Lattice constant c, by material and method

LaRuAsO (P4/nmm)
- calculated, r²SCAN: 8.57 Å
- calculated, GGA-PBEsol: 8.419 Å
- lab: 8.488 Å
- lab: 8.491 Å (ZrCuSiAs type, tetragonal, 300 K, powder XRD)

NdPO4 (P6222)
- calculated, GGA-PBEsol: 6.317 Å
- lab: 6.35 Å (hexagonal)

KVS2O8 (R-3)
- calculated, GGA-PBEsol: 24.21 Å
- calculated, r²SCAN: 23.69 Å
- lab: 23.545 Å (single crystal, 143 K)

rhombohedral BiAlO3 (R3c)
- calculated, r²SCAN: 13.33 Å
- calculated, HSE: 13.36 Å
- calculated, GGA-PBE: 13.48 Å
- calculated, PBE+D3(BJ): 13.27 Å
- calculated, GGA-PBEsol: 13.25 Å
- lab: 13.391 Å (powder)
- lab: 13.393 Å (trigonal)